DFT results

Formula; Space group; Functional; Remark; Result; lab value
RbSn2Br5; I4/mcm; r2SCAN; -; calculated band gap 2.66 eV; optical gap 3.08 eV (powder, 295 K, diffuse reflectance)
NdTe2; P4/nmm; r2SCAN+D3; -; volume 30.6 Å³/atom; volume 29.30 Å³/atom (diffraction)
ilmenite-type TiNiO3; -; optB86b-vdW; in its own antiferromagnetic order; net magnetic moment 0.00 μB/atom; saturation moment per atom 0.446 μB (in a saturating field, 1.5 K, pulsed-field magnetisation)
AlB2-type ScB2; -; r2SCAN; -; elastic constant C66 233 GPa; -
HfAu; P4/nmm; r2SCAN+D4; -; "lattice constant a 3.483 Å; lattice constant c 6.315 Å"; a = 3.46 Å (TiCu type (B11))
Sr2SnS3F2; Pnma; HSE06, corrected for spin-orbit coupling; -; calculated band gap 3.25 eV; Sr2SnS3F2 (orthorhombic): band gap 3.06 eV
ZrSe3; P21/m; r2SCANh; -; electronic permittivity 7.87; -
Co3O4; Fd-3m; HSE06; -; highest phonon at Γ with LO-TO splitting 745 cm⁻¹; -